First-principles data

cubic argentous oxide
functional: HSEsol
calculated Eg (direct): 1.194 eV
experimental value: band gap = 1.2 eV

SbI₃Cl₈ [P1̄]
functional: SevenNet-0+D3(BJ) (machine-learned potential)
cell volume per atom: 32.1 Å³/atom
experimental value: volume = 31.29 Å³/atom (diffraction)

GeSiN₂O [P2₁], S_N (next to 1 Ge and 2 Si), 12.5% S doping
functional: DFT (PBEsol)
a: 5.484 Å
length of lattice vector b: 5.096 Å
unit-cell edge length c: 5.482 Å
average distance from the dopant site to its 3 nearest neighbors: 2.236 Å
volume change per atom: 5.091 %

Bi (elemental bismuth), film with its surfaces parallel to the (112̄0) planes, thickness ≈ 9 Å, Sn substituted for the outermost Bi
functional: HSEsol
remark: doubtful: this k-mesh is coarse for a metal
workfunction: 4.22 eV

cadmium germanium diphosphide chalcopyrite, (110) face, 8.1 Å thick film
functional: r2SCAN meta-GGA
surface formation energy: 0.72 J m⁻²

SnSb (tin antimonide) [I4̄m2], (100) face, 11.9 Å thick film
functional: r2SCAN meta-GGA
density of states within about 0.2 eV of the Fermi energy: 0.424 states/eV per atom

HfSn₃S₈ [R3̄m], neutral v_Sn, supercell size: 24 atoms
functional: r2SCAN meta-GGA
average nearest-neighbor outward relaxation at the defect site: -0.186 Å
greatest distance moved by any host atom: 0.822 Å

Co (cobalt metal) [Fm3̄m]
functional: CHGNet 0.3.0 (machine-learned potential)
cell volume per atom: 10.8 Å³/atom
experimental value: volume = 11.13 Å³/atom (diffraction)

Se₅S [C2]
functional: rSCAN
remark: doubtful: it includes the strain energy of another functional's geometry
alloy formation energy referenced to the P3121 phases of selenium and sulfur: 12.59 meV atom⁻¹

Bi3SbSeTe5 [P1]
functional: r²SCAN+rVV10
a: 4.329 Å
length of lattice vector b: 7.492 Å
unit-cell edge length c: 10.63 Å

Mn₂PAs [Pmc2₁]
functional: PET-OMat-S (machine-learned potential)
cell volume per atom: 13.1 Å³/atom

Hg4TeS3 [P-43m]
functional: PBEsol+D3(BJ)
Voigt–Reuss–Hill shear modulus: 11.58 GPa
E_VRH: 32.62 GPa
maximum zone-centre phonon frequency ω_max of the modelled cell: 262.2 cm^-1
excess enthalpy over a mechanical mixture of F4̄3m HgTe and F4̄3m HgS: 22.98 meV atom⁻¹
Voigt-Reuss-Hill Poisson ratio ν_VRH: 0.409
polycrystalline P-wave velocity: 3.068 km s⁻¹

Li₂PtSb [F4̄3m]
functional: r2SCAN meta-GGA
cell volume per atom: 15.7 Å³/atom

TaNbCN [Pmm2]
functional: DFT (PBE)
density of states within about 0.4 eV of the Fermi energy: 0.529 states/eV per atom

Al₅P₃As₂ [Imm2], (100) face, 7.9 Å thick film
functional: PBE+D3(BJ)
E_vac − E_CBM: 4.17 eV

marcasite-type copper diselenide, (100) face, 12.4 Å thick film
functional: optB88-vdW
workfunction: 5.17 eV

InAlPAs [R3m], (112̄0) face, 4.0 Å thick film
functional: DFT-LDA
E_vac − E_CBM: 3.94 eV

LiCaCu₄ [Cmmm], Zr_Ca, +0.5% biaxial strain in the (100) plane ({11-20} of the parent hexagonal lattice), 25% Zr doping
functional: DFT (PBE)
length of lattice vector b: 9.297 Å
unit-cell edge length c: 4.195 Å
average distance from the dopant site to its 18 nearest neighbors: 3.146 Å
volume change per atom: -1.153 %

TaAs (tantalum monoarsenide) [I4₁md], (100) face, 3.4 Å thick film
functional: DFT (PBEsol)
remark: doubtful: the gap is so narrow that the bands may be crossed or inverted
calculated band gap: 0.11 eV

B2 RuTi [Pm-3m], (110) surface, 8.7 Å film
functional: DFT (PBEsol)
density of states within about 0.2 eV of the Fermi energy: 0.728 states/eV per atom

SiGe3O8 [C2], neutral Ge interstitial, 24-atom cell
functional: HSE06@PBE
calculated largest eigenvalue gap in the neighborhood of the Fermi level: 3.762 eV
calculated energy of the lowest unoccupied state relative to the highest occupied state: 3.762 eV

CuGaSSe [Cc]
functional: DFT (PBE)
remark: doubtful: it includes the strain energy of another functional's geometry
ΔEf: -0.51 eV atom⁻¹

sphalerite zinc telluride, (110) face, 19.3 Å thick film
functional: PBE+D3(BJ)
E_vac − E_CBM: 3.50 eV
experimental value: ZnTe (zincblende, F-43m): electron affinity = 3.53 eV (300 K)

AgCuIn₄ [I422], (100) face, 13.8 Å thick film
functional: DFT (PBE)
remark: doubtful
surface formation energy: 0.49 J m⁻²

TaSiC₂ [P6₃mc], (112̄0) face, 4.8 Å thick film
functional: DFT (PBE)
density of states within about 0.2 eV of the Fermi energy: 0.282 states/eV per atom

SnCdSeTe [R3m], (11-20) surface, 4.3 Å film
functional: DFT (PBEsol)
E_vac − E_VBM: 5.08 eV

TiSb₂ (titanium diantimonide) [I4/mcm]
functional: DFT (PBEsol)
remark: doubtful
density of states within about 0.2 eV of the Fermi energy: 0.284 states/eV per atom

CoZnTe₂ [P3̄m1]
functional: DFT (PBEsol)
lowest ω_opt(Γ) (< 0 if imaginary): 100.2 cm^-1

WRuIr₂O₈ [Cmmm], neutral W_Ir, relative to the pure elements, supercell of 24 atoms
functional: PET-OMAD-S (machine-learned potential)
formation energy: -3.12 eV

CuSnO₂ [P4mm]
functional: DFT-LDA
density of states within about 0.2 eV of the Fermi energy: 0.360 states/eV per atom
Fermi-surface average of vF: 3.763 10⁵ m/s

NaCl-type lanthanum monotelluride, Br_Te, 1 of 16 replaced
functional: AM05
remark: doubtful: it includes the strain energy of another functional's geometry
substitution energy: 0.24 eV

BaSrNiWO₆ [F4̄3m]
functional: DFT (PBE)
largest single-site spin moment (m_max): 1.656 μ_B